Computed values

Crystal  Symmetry  System  measured  Functional  Remark  Result
Na<sub>2</sub>CdF<sub>4</sub>  Fd-3m  -  -  r²SCAN+rVV10  -  average volume per atom 14.3 A^3/atom
cadmium selenogallate  R3  -  CdGa2Se4 (I-4): bulk modulus 41.5 GPa (experimental value quoted from Grzechnik et al.)  r²SCAN+rVV10  -  compression modulus 33 GPa
CsHf<sub>2</sub>N<sub>3</sub>  R3m  -  -  r2SCAN  -  net magnetization 0.00 Bohr magnetons per atom
WPt<sub>3</sub>  P-6m2  -  -  r2SCAN  -  mass density 20.71 g/cc; decomposition energy (negative if stable) 142 meV atom⁻¹; cohesive energy (E<sub>coh</sub>) 6.40 eV per atom; electronic DOS g(E<sub>F</sub>) 0.77 per eV per atom
ZrMnSi  Pnma  -  -  r2SCAN  -  compression modulus 128 GPa
LiYTe<sub>5</sub>  Cmcm  compare: mixture  -  LDA  -  theoretical Kohn–Sham gap in the local-density approximation (LDA) 0.00 eV
Mo<sub>3</sub>NiPt<sub>2</sub>  Pmmn  (1 0 0) facet, spin polarisation off  -  r2SCAN  -  electron work function 5.03 eV
UCo<sub>2</sub>Ni<sub>3</sub>  R3m  -  -  r2SCAN  -  net magnetization 0.34 Bohr magnetons per atom
Co<sub>2</sub>NiPt<sub>3</sub>  P2<sub>1</sub>/m  -  -  r2SCAN  -  enthalpy of formation -0.14 eV per atom
hafnium titanate  Pca2<sub>1</sub>  -  HfTiO4 (orthorhombic, Pbcn): optical gap 3.42 eV (film, annealed, indirect allowed transition, XPS Hf:Ti 0.38:0.62, optical absorption)  HSE06  -  theoretical E<sub>gap</sub> 4.64 eV
LiPbCu<sub>15</sub>Zn<sub>7</sub>Sn<sub>8</sub>S<sub>32</sub>  P1  -  -  r²SCANh  -  enthalpy of formation -0.61 eV per atom
ScV<sub>2</sub>C<sub>2</sub>  R-3m  -  -  r2SCAN  -  mass density 4.92 g/cc; decomposition energy (negative if stable) 93 meV atom⁻¹; cohesive energy (E<sub>coh</sub>) 6.26 eV per atom; electronic DOS g(E<sub>F</sub>) 0.43 per eV per atom
Cu<sub>5</sub>Al  P-62m  element: Al  -  r2SCAN  -  E<sub>surf</sub> for the lowest-energy termination of the most easily formed face 1.38 J m-2; work function of the most stable termination of the lowest-energy surface 4.82 eV; exposed Al fraction on the most stable surface (top view) 33 %
CuBO2  I-42d  -  -  HSE06  -  theoretical lowest direct bandgap 3.10 eV
Hf<sub>21</sub>TlGeC<sub>14</sub>Sb<sub>13</sub>  R3  -  -  r2SCAN  -  mass density 9.28 g/cc; decomposition energy (negative if stable) 18 meV atom⁻¹; cohesive energy (E<sub>coh</sub>) 6.38 eV per atom; electronic DOS g(E<sub>F</sub>) 0.22 per eV per atom
CaTcSiO<sub>5</sub>  C2/c  (1 0 0) facet, on: cation  -  r2SCAN  with the H2O split  E<sub>ads</sub>(H<sub>2</sub>O) on a metal or metalloid ion -1.69 eV; relative energy of adsorption ΔE<sub>ad</sub>(H<sub>2</sub>O) − ΔE<sub>ad</sub>(NH<sub>3</sub>) at a surface metal or metalloid ion -0.05 eV